{"compound": "Sr2ICl3", "space_group": "R3m", "method": "r²SCAN+rVV10", "volume [A^3/atom]": 32}
{"compound": "cesium hexafluorobismuthate", "space_group": "Fm-3m, no. 225", "method": "r²SCAN", "volume [A^3/atom]": 31, "experiment": "CsBiF6 (R-3): volume = 18.78 Å³/atom (diffraction)"}
{"compound": "BiCdO2Cl", "space_group": "P21/m", "method": "HSE06+D3", "volume [A^3/atom]": 18, "experiment": "volume = 18.65 Å³/atom (293 K, diffraction)"}
{"compound": "LiGe3SbTe5", "space_group": "R3m, no. 160", "method": "r²SCAN+rVV10", "volume [A^3/atom]": 27}